{"compound": "Ba₂Ca(BO₃)₂", "space_group": "C2/m", "method": "a calculation of Ce³⁺'s light (PBEsol ΔSCF and a learned potential's force constants)", "linewidth of each of the two Ce(III) emission sub-bands at 300 K [meV]": 298}
{"compound": "Yb₃B₅O₁₂", "space_group": "Pmna", "method": "r2SCAN meta-GGA", "remark": "the magnetic order is undecided", "magnetization M [μ_B/atom]": 0.15}
{"compound": "ReFeSi", "space_group": "P3m1", "method": "r2SCAN meta-GGA", "mass per unit volume [g/cm3]": 11.95, "formation energy with respect to competing phases [meV/atom]": 136, "energy of cohesion [eV atom⁻¹]": 5.69, "electronic DOS g(EF) [per eV per atom]": 0.51}
{"compound": "cubic double perovskite barium magnesium tungstate", "method": "r2SCAN meta-GGA", "mass per unit volume [g/cm3]": 7.20, "formation energy with respect to competing phases [meV/atom]": -54, "energy of cohesion [eV atom⁻¹]": 6.09}
{"compound": "TiCoNi₂(100) slab", "space_group": "Amm2", "method": "r2SCAN meta-GGA", "ΔE_H₂O* (r2SCAN) [eV]": -0.97, "ΔE_NH₃* (r2SCAN) [eV]": -1.28, "adsorption energy of H₂O relative to that of NH₃ at the r²SCAN level [eV]": 0.309}
{"compound": "Mg3BN3", "space_group": "P4/mmm", "method": "HSE06 hybrid DFT", "calculated Eg (direct) [eV]": 1.54}
{"compound": "MoCr₇", "space_group": "R-3m", "method": "r2SCAN meta-GGA", "magnetization M [μ_B/atom]": 0.00}
{"compound": "TiTa₂C₃", "space_group": "Immm", "system": "single zinc impurity atom", "method": "r2SCAN meta-GGA", "zinc heat of solution [eV]": 2.44, "enthalpy of dissolution per Zn atom at saturation [eV]": 2.44, "Zn-induced volume change per dopant atom [Å^3]": 1.3}
{"compound": "MgIn2O4", "space_group": "P4122", "method": "an optimally tuned hybrid with spin-orbit coupling", "calculated energy gap [eV]": 3.85}
{"compound": "Ca₂PdGe₃", "space_group": "P6/mmm", "method": "r2SCAN meta-GGA", "magnetization M [μ_B/atom]": 0.00}
{"compound": "scandium chromite", "space_group": "Pnma", "method": "r2SCAN meta-GGA", "cell volume per atom [Å³/atom]": 9.9}
{"compound": "Er2Sn2O7", "space_group": "Fd-3m", "method": "r2SCAN+rVV10", "remark": "4f moments left out", "magnetization M [μ_B/atom]": 0.00}